compound  symmetry  case  functional  remark  result  experiment
HfGeSiO₆  No. 3  -  PBEsol  -  V/N 18.0 Å^3/atom  -
ZrSe₂  No. 164  -  MACE-MPA-0+D3(BJ) (machine-learned potential)  -  single-crystal elastic constant C44 10.45 GPa; VRH Poisson's ratio 0.192  -
ordered W₀.₅Mo₀.₅S₂  No. 187  -  PBE  -  calculated bandgap energy 0.80 eV  W0.5Mo0.5S2 (alloy, P63/mmc): band gap 1.4 eV (photoluminescence at ambient conditions)
Sn₆C₅Ge  No. 156  -  LDA  -  V/N 17.0 Å^3/atom  -
BaSrZr₂O₆  No. 123  -  LDA  -  calculated direct band gap 3.408 eV  -
Sc₂GaAlO₆  No. 187  -  PBE0  -  calculated direct band gap 5.941 eV  -
MnO₂  No. 102  uniaxial [110] strain of +0.5%  r2SCAN  -  a-axis length 4.400 angstrom; lattice parameter c 2.853 angstrom; density ρ 5.227 g/cc; mean nearest-neighbor separation 1.862 angstrom; shortest Mn nearest-neighbour distance 1.860 angstrom; maximum first-shell bond length around manganese 1.903 angstrom  unstrained MnO2 (β, polianite, P42/mnm): density 5.2 g/cm³ (well-formed crystals)
AlInGa₆As₈  No. 121  [100] axis strained by +1%, remaining dimensions unchanged  HSE06@PBE  -  calculated bandgap energy 1.35 eV  -
ScBiAl2O6  R32  -  PBE  -  direction-averaged hole mass mh (harmonic mean) 1.225 m_0  -
NiAl₂  No. 164  under biaxial strain of +1.5% in the (0001) plane, other dimensions fixed  PBEsol  without LO-TO splitting  maximum zone-center phonon frequency (no LO-TO splitting) 348 cm^-1  -
YPbPS  P4/mmm  +1.2% biaxial strain in the (001) plane  SevenNet-0 (machine-learned potential)  -  elastic strain energy 3.892 meV per atom; average in-plane normal stress (+ tensile, − compressive) 2.062 GPa  -
Li₈WO₆  No. 148  -  PET-OMAD-S (machine-learned potential)  -  V/N 8.4 Å^3/atom  -
Ge5C7  P3m1  at 4 GPa  GFN1-xTB (tight binding)  -  density of states within about 0.4 eV of the Fermi energy 0.180 states/eV per atom  -
ordered In₀.₇₅Ga₀.₂₅N  No. 6  uniaxial [010] strain of +1%  r2SCAN  -  maximum first-shell bond length around gallium 2.043 angstrom; ⟨ε⊥⟩ -0.293 %  -
TaWMo₂N₂  No. 11  uniaxial [100] strain of -1.5%  rev-vdW-DF2  -  density of states within about 0.4 eV of the Fermi energy 0.324 states/eV per atom  -
Pb₃Zr₂O₇  No. 139  at a pressure of 6 GPa  mBJ  -  direction-averaged hole mass mh (harmonic mean) 0.610 m_0  -
hcp Ir  -  -  r2SCAN  -  V/N 14.4 Å^3/atom  Ir (Fm-3m): volume 14.15 Å³/atom (diffraction)
TiO₂-II  -  -  PBEsol  -  E_f -3.15 eV atom⁻¹  TiO2 (phase not stated): formation enthalpy -944.7 kJ/mol, or -3.264 eV/atom (298 K)
TiCoNiAl  No. 47  -  LAK  -  density of states within about 0.2 eV of the Fermi energy 0.795 states/eV per atom; avg. Fermi velocity vF 3.108 10⁵ m/s  -
cuprostibite (Cu₂Sb)  -  biaxial ε∥ = -1.5%, (001) plane  WC  -  calculated bandgap energy 0.00 eV  unstrained Cu2Sb (P4/nmm): band gap 0 eV (a metal, no gap)
InS  P-6m2  -  HSE06  -  calculated bandgap energy 1.59 eV  InS (β, orthorhombic, Pnnm): band gap 2.07 eV (indirect)
Hf2SiN4  Cc  on the lattice of Ge2SiN4  AM05  -  calculated bandgap energy 0.55 eV  -
wurtzite InAs  P63mc  -  LDA  -  VRH shear modulus G 27.36 GPa; Hill Young's modulus EH 71.25 GPa; single-crystal elastic constant C11 99.52 GPa; single-crystal elastic constant C12 45.41 GPa; single-crystal elastic constant C13 33.40 GPa; single-crystal elastic constant C33 116.6 GPa  InAs (F-43m): Young's modulus 76 GPa (polycrystal); InAs (zincblende, F-43m): shear modulus 31.4 GPa (isotropic polycrystal average)
CrFeCoZn  No. 216  -  r2SCAN  -  density of states within about 0.2 eV of the Fermi energy 0.688 states/eV per atom; avg. Fermi velocity vF 1.931 10⁵ m/s; spin polarization near the Fermi level 18.12 %; largest atomic spin magnetic moment 2.896 μ_B  -
RuIr  No. 187  biaxial ε∥ = -2.4%, (0001) plane  PBE  -  V/N 13.7 Å^3/atom  -
VNbO₄  No. 65  biaxial ε∥ = +1%, (010) plane  PBEsol  -  maximum first-shell bond length around oxygen 2.010 angstrom; perpendicular strain ε⊥ along the (010) normal -0.472 %  -
Ti₃AlC₂  No. 194  -  r2SCAN  -  calculated bandgap energy 0.00 eV  band gap 0 eV (MAX phase, a metal, no gap)
ordered Na₀.₇₅Li₀.₂₅S  No. 164  -  PBE  doubtful  direction-averaged hole mass mh (harmonic mean) 1.347 m_0  -
In₃AlP₂As₂  No. 8  -  PBEsol  -  direction-averaged hole mass mh (harmonic mean) 0.107 m_0  -
Ca3CoCrO6  R-3c  -  PBE+U  -  largest atomic spin magnetic moment 2.930 μ_B  -
PdFe₅  No. 187  using the PdNi₅ cell parameters  revPBE  -  magnetic moment per atom 2.25 μB/atom  -
GeS₂O₆  No. 14  -  r2SCAN  -  average nearest-neighbor distance at the 3-coordinate S site 1.549 angstrom  -